## tetragonal Ni2MnFe (P4/mmm, No. 123)
LDA results
theoretical bandgap: 0.00 eV

## (100)-oriented orthorhombic HfSnO4 surface (Cmmm, No. 65), t_film = 13.4 Å
GGA-PBE results
theoretical bandgap: 1.21 eV

## WS3 (P4/ncc)
HSE06 results
theoretical bandgap: 1.31 eV

## (100)-oriented monoclinic MgZnO2 surface (C2/m, No. 12), t_film = 12.9 Å
AM05 results
theoretical bandgap: 2.30 eV
observed: MgZnO2 (alloy, P63mc): band gap 4.5 eV (film)

## (100)-oriented orthorhombic AlB2N3 surface (Imm2, No. 44), t_film = 5.5 Å
HSEsol results
theoretical bandgap: 3.94 eV

## Ga4Se3Te3 (Cm)
PBE+D3 results
theoretical bandgap: 0.00 eV

## (100)-oriented tetragonal Cr3GeN surface (P-42_1m, No. 113), t_film = 7.9 Å
GGA-PBE results
remark: doubtful
theoretical bandgap: 0.00 eV

## cubic Sr2SnTiO6 (Fm-3m, No. 225)
GW (G0W0 from PBEsol) results
theoretical bandgap: 4.84 eV

## In3GaO6 (R32)
GGA-PBE results
theoretical bandgap: 1.42 eV

## NiCu2Al (F-43m), (110) surface, 8.1 Å film
GGA-PBE results
theoretical bandgap: 0.00 eV

## InGaPAs (I212121)
PW91 results
theoretical bandgap: 0.39 eV

## (110)-oriented cubic SnS2 surface (Pa-3, No. 205), t_film = 4.5 Å
HSE06 results
remark: doubtful: the cells may differ in a second way, such as a distortion that only some of them made, so their differences needn't come from the stated change
theoretical bandgap: 2.50 eV
observed: bulk SnS2 (P-3m1): band gap 2.31 eV

## monoclinic GeSb2SeTe3 (Cm, No. 8), nanosheet, 1 ML
HSE06@PBE results
theoretical bandgap: 0.51 eV

## (010)-oriented monoclinic In2AlP3 surface (Cc, No. 9), t_film = 10.5 Å
HSE06@PBE results
theoretical bandgap: 2.18 eV

## monoclinic Cd3ZnO4 (C2/m, No. 12)
r2SCAN0+D4 results
theoretical bandgap: 2.09 eV
observed: Cd3ZnO4 (alloy, Fm-3m): optical gap 2.8 eV

## triclinic MoWV2O8 (P1, No. 1)
LDA results
theoretical bandgap: 0.00 eV